First-principles data

1. tetragonal AlAsS2Se2 [P-4, tetragonal]: HSE06@PBE calculated widest gap near the Fermi level 1.937 eV, calculated gap between filled and empty levels 1.937 eV
2. (110) full-Heusler VMn2Al surface, thickness t = 8.1 Å: DFT (PBE) (remark: doubtful) work function 4.76 eV
3. monoclinic HfVSe4 [C2/m, monoclinic], 2D slab, 2L: rev-vdW-DF2 mean distance to the nearest neighbour 2.557 Å, height between the outermost atoms 9.342 Å, mean spacing of the layers 6.103 Å
4. BiSbI6, 2D slab: DFT (PBE) formation energy -0.58 eV per atom
5. (11-20) trigonal MgZn3O4 surface [P3m1, trigonal], thickness t = 8.2 Å: PBE+D3 calculated band gap 1.65 eV; vs experimental value: MgZn3O4 (alloy, P63mc): band gap 3.83 eV (film, optical absorption)
6. Pt2SSe3, sheet: DFT (PBEsol) (remark: doubtful) electron affinity 4.56 eV
7. Hf5GeN8 [R-3m]: DFT (r2SCAN) electron effective mass 0.29 electron masses
8. orthorhombic VWN2 [Imm2, orthorhombic]: BLYP density of states within about 0.2 eV of the Fermi level 0.526 states/eV per atom, mean Fermi velocity 3.817 10⁵ m/s
9. (101) tetragonal W4Mo3 surface [I4/mmm, tetragonal], thickness t = 9.3 Å: DFT (r2SCAN) (remark: doubtful) density of states within about 0.2 eV of the Fermi level 0.733 states/eV per atom
10. hexagonal ZrMoP [P-62m, hexagonal]: DFT (PBEsol) volume 15.6 Å³ per atom
11. monoclinic La5YO9 [Cm, monoclinic]: DFT (PBEsol) lattice constant a 13.69 Å, lattice constant b 3.881 Å, lattice constant c 8.993 Å
12. FeB-type TiSi [Pnma], (001) surface, 10.0 Å film: vdW-DF-C09 (remark: doubtful: it includes the strain energy of another functional's geometry) surface energy 2.93 J/m²
13. (110) L10 NiFe surface, thickness t = 8.7 Å: DFT (r2SCAN) work function 4.57 eV
14. (110) cubic CsRb3 surface [Fm-3m, cubic], thickness t = 16.0 Å: revPBE (remark: doubtful: it includes the strain energy of another functional's geometry) surface energy 0.06 J/m²
15. TaMoS3Se [P3m1], Bi substituting for Ta, 1 in 4: rSCAN density of states within about 0.4 eV of the Fermi level 0.176 states/eV per atom
16. rhombohedral NaCrSe2 [R-3m, rhombohedral], Sb substituting for Se, 1 out of 14: DFT (r2SCAN) net spin moment of the cell 20.04 μB, largest spin moment on one atom 2.990 μB
17. trigonal MoSiC2 [P3m1, trigonal], Cr substituting for Mo (site 2 of 2), 1 out of 8: DFT (PBE) lattice constant a 3.115 Å, lattice constant c 10.94 Å, mean distance from the doped site to its 4 nearest neighbours 1.944 Å, change in volume per atom -1.042 %
18. (100) orthorhombic GeSi5 surface [Imm2, orthorhombic], 7.8 Å thick hydrogen-passivated film: SCAN electron affinity 3.47 eV
19. In7P2As5 [R3m]: DFT (r2SCAN) lattice constant a 4.278 Å, lattice constant c 73.36 Å
20. In2GaPAs2 [P3m1], (11-20) surface, 8.3 Å film: DFT (LDA) electron affinity 4.10 eV
21. (110) beta-silicon carbide surface, 10.8 Å thick hydrogen-passivated film: AM05 (remark: doubtful: it includes the strain energy of another functional's geometry) surface energy relative to the bulk and H2 molecules -0.025 J/m²
22. rhombohedral InGa3Sb4 [R3m, rhombohedral], Sn substituting for Ga (site 2 of 3), 1 out of 12: DFT (LDA) calculated gap between filled and empty levels 0.000 eV
23. trigonal In2GaSeS3 [P3m1, trigonal], 2D slab, 1 monolayer: r2SCAN+rVV10 (remark: doubtful) work function 3.81 eV
24. AuAg3 [C2/m], (001) surface, 14.7 Å film: DFT (LDA) calculated band gap 0.00 eV